[DFT (PBEsol)] trigonal Pb2GeSn [P3m1, No. 156], -1.6% equibiaxial strain in (0001): N(E) within ~0.2 eV of EF = 0.189 states/eV per atom, average in-plane stress (σxx + σyy)/2 (tensile > 0) = -1.272 GPa
[r2SCAN meta-GGA] orthorhombic Y3NbO7 [Cmcm, No. 63]: calculated Eg^dir = 3.423 eV
[GAM] orthorhombic Ti3Ir2PdGaAl2 [Amm2, No. 38] (remark: doubtful: it relaxed to a cell whose proportions differ from the given one's by over 8%): mean atomic volume = 15.2 Å³ per atom
[vdW-DF2] SrLa2Hg3 [P4/mmm], +4.5% shear strain between [100] and [001]: N(E) within ~0.2 eV of EF = 1.001 states/eV per atom, strain-induced change in total energy = 3.871 meV atom⁻¹, shear stress σs = 0.894 GPa
[r2SCAN meta-GGA] tetragonal TiRu4Al3 [P4/mmm, No. 123]: ρph(300 K) in the ab plane = 12.59 uOhm cm, phonon-induced electrical resistivity in the c direction at room temperature = 12.93 uOhm cm, λe-ph = 0.343, mean free path of electrons at room temperature = 7.708 nm
[HSE06 hybrid DFT] tetragonal Mo3Au2 [I4/mmm, No. 139]: lowest optical phonon frequency at Γ (imaginary shown as negative) = 102.4 cm⁻¹
[r2SCAN meta-GGA] TaPt [Pmma]: N(E) within ~0.2 eV of EF = 0.775 states/eV per atom, average band velocity magnitude at EF = 4.039 10⁵ m/s
[DFT-LDA] rhombohedral La2Ge2S [R-3m, No. 166]: calculated VBM–CBM gap = 0.00 eV
[DFT (PBEsol)] CaBa4Se3S2 [Cm], on the lattice of CaPb4Se3S2 (remark: without LO-TO splitting): highest Γ-point phonon frequency = 269 cm⁻¹
[HSE06+D3(BJ)] SnS2 [R-3m], +4.5% uniaxial strain along [1-100] (remark: without LO-TO splitting): highest Γ-point phonon frequency = 365 cm⁻¹ [lab value: unstrained SnS2 (P-3m1): highest zone-centre phonon = 339 cm⁻¹ (single crystal, room-temperature far-infrared reflectivity)]
[rVV10] InGaSe2 [P3m1], +3% shear strain between [11-20] and [0001]: strain-induced change in total energy = 0.731 meV atom⁻¹, shear stress σs = 0.271 GPa
[DFT-LDA] cubic Cu5Sn [F-43m, No. 216]: mean atomic volume = 12.7 Å³ per atom
[DFT-LDA] tetragonal ZrTiAg2Cu2In2 [P-4m2, No. 115]: formation energy from the elements = -0.13 eV atom⁻¹
[Hartree-Fock] orthorhombic Al5PSb4 [Imm2, No. 44]: calculated Eg^dir = 6.665 eV
[OFR2] orthorhombic Ti2Rh4SiGe [Cmmm, No. 65]: N(E) within ~0.2 eV of EF = 0.382 states/eV per atom
[DFT (PBEsol)] tetragonal KGaO2 (potassium metagallate) [I-42d, No. 122]: hole conductivity effective mass (directional harmonic mean) = 2.067 mₑ, G_VRH = 28.74 GPa, Hill Young's modulus EH = 75.25 GPa, single-crystal elastic constant C11 = 146.9 GPa, single-crystal elastic constant C12 = 42.58 GPa
[DFT (PBEsol)] tetragonal AuAlS2 [I-42d, No. 122]: CBM effective mass = 0.14 mₑ
[HSE06 hybrid DFT] AgCu5 [P4/mmm], -1.5% uniaxial strain along [110]: N(E) within ~0.2 eV of EF = 0.232 states/eV per atom
[PET-MAD-S 1.6 (machine-learned potential)] trigonal In3P2As [P-3m1, No. 164] (remark: without LO-TO splitting): highest Γ-point phonon frequency = 236 cm⁻¹
[r2SCAN meta-GGA] rhombohedral SrAl2SnO6 [R3, No. 146]: mean atomic volume = 10.7 Å³ per atom
[r2SCAN meta-GGA] orthorhombic CGe7 [Pmm2, No. 25]: mass per unit volume = 5.472 g/cc, average nearest-neighbour interatomic distance = 2.232 angstrom, unit-cell edge length a = 3.815 angstrom, lattice constant b = 7.671 angstrom, c lattice constant = 5.396 angstrom, average distance from the C site to its 4 nearest neighbors = 2.107 angstrom
[HSE06+D3(BJ)] monoclinic Zr4S5Se3 [Cm, No. 8]: calculated VBM–CBM gap = 0.78 eV
[r2SCAN+rVV10] orthorhombic H2HgNCl [Pmma, No. 51], +1% [010] uniaxial strain: strain-induced change in total energy = 0.069 meV atom⁻¹, longitudinal stress in uniaxial tension (+) or compression (−) = 0.172 GPa
[r2SCAN+rVV10] tetragonal MgMnP [P4/nmm, No. 129] (remark: doubtful: it includes the strain energy of another functional's geometry): formation energy from the elements = -0.58 eV atom⁻¹